1. barium zirconium titanium oxide (Ba₂ZrTiO₆) (No. 123), under biaxial strain of +0.5% in the (100) plane: rigid-ion Morse (force field) volume 13.9 Å³/atom
2. tungsten titanium oxide (WTiO₄) (No. 65): GGA-PBEsol volume 10.8 Å³/atom
3. Ge₂VSbSe₅ (No. 156): rVV10 volume 24.1 Å³/atom
4. W8CoNiSi2 (P422): GGA-PBEsol volume 14.1 Å³/atom
5. PtAg3 (Pm-3m), +2.25% biaxial strain in the (001) plane: EAM (force field) volume 16.2 Å³/atom
6. Sn2Ge3SiN8 (C2/m), +1.6% uniaxial strain along [100]: GGA-PBE volume 11.3 Å³/atom
7. titanium zirconium germanide (TiZrGe) (No. 63): GGA-PBEsol volume 17.9 Å³/atom
8. ZrReS4 (P-6m2), -0.5% biaxial strain in the (0001) plane: PBE+D3(BJ) volume 19.2 Å³/atom
9. cadmium mercury zinc oxide (CdHg₂Zn₃O₆) (No. 8), under biaxial strain of +1.5% in the (100) plane: PET-OMat-S (machine-learned potential) volume 15.1 Å³/atom
10. Mn₃Sn intermetallic (No. 194), under biaxial strain of -0.8% in the (0001) plane: GGA-PBEsol volume 13.1 Å³/atom
11. indium aluminum antimonide (InAlSb₂) (No. 160): vdW-DF volume 35.1 Å³/atom
12. FeCoPtNi intermetallic (No. 99): GGA-PBE volume 12.5 Å³/atom
13. Cd₄As₂S (No. 156), under biaxial strain of -3% in the (0001) plane: GGA-PBEsol volume 27.4 Å³/atom
14. WGeSi (No. 107), -2.4% strain applied along the [110] axis: GGA-PBE volume 14.3 Å³/atom
15. La3FeAl2O9 (P4/mmm): GGA-PBE volume 11.2 Å³/atom
16. tungsten molybdenum selenide (WMoSe₄) (No. 12): CHGNet 0.3.0+D3(BJ) (machine-learned potential) volume 19.9 Å³/atom
17. cobalt platinum nickel silicide (CoPt₃Ni₄Si₈) (No. 8), -0.5% strain applied along the [001] axis: GGA-PBEsol volume 12.9 Å³/atom
18. Ti₂CN (No. 166), -1.2% strain applied along the [11̄00] axis: PET-OMat-S (machine-learned potential) volume 9.8 Å³/atom
19. ScNO₄ (No. 141): MACE-MPA-0 (machine-learned potential) volume 10.0 Å³/atom
20. cadmium zinc telluride (CdZn₃Te₄) (No. 38), +2.4% strain applied along the [001] axis: AM05 volume 29.8 Å³/atom
21. Fe₅Co₃ intermetallic (No. 65), under biaxial strain of +1.5% in the (001) plane: MEAM (force field) volume 11.7 Å³/atom
22. YTaIBr₇ (No. 1): PBE+D3(BJ) volume 33.6 Å³/atom
23. sodium tantalum niobium oxide (Na₂TaNbO₆) (No. 6): MACE-MPA-0+D3(BJ) (machine-learned potential) (remark: doubtful) volume 12.7 Å³/atom
24. MgCo6Ga6 (P6/mmm): PET-OMat-S (machine-learned potential) volume 13.4 Å³/atom
25. cubic Laves phase LaNi₂: GGA-PBEsol volume 16.1 Å³/atom; vs experimental value: volume = 16.29 Å³/atom (diffraction)
26. NiAs-type MoN (No. 194), under biaxial strain of +1.5% in the (0001) plane: SevenNet-0 (machine-learned potential) volume 10.4 Å³/atom; vs experimental value: unstrained MoN (P63mc): volume = 10.01 Å³/atom (diffraction)
27. NaLiFe2F6 (Amm2): PET-OMat-S (machine-learned potential) (remark: doubtful: it relaxed to a cell whose proportions differ from the given one's by over 8%) volume 11.8 Å³/atom
28. SiGe (No. 15): PET-MAD-S 1.6 (machine-learned potential) volume 21.4 Å³/atom
29. GeC (No. 6), -1% strain applied along the [100] axis: PET-OMat-S (machine-learned potential) volume 12.7 Å³/atom
30. rock-salt AgCl (Fm-3m): r²SCAN volume 21.3 Å³/atom; vs experimental value: volume = 21.33 Å³/atom (diffraction)
31. BaBrI (No. 216), at 8 GPa: GGA-PBEsol volume 33.9 Å³/atom
32. cadmium magnesium selenide (Cd₃MgSe₄) (No. 215): GGA-PBEsol volume 27.5 Å³/atom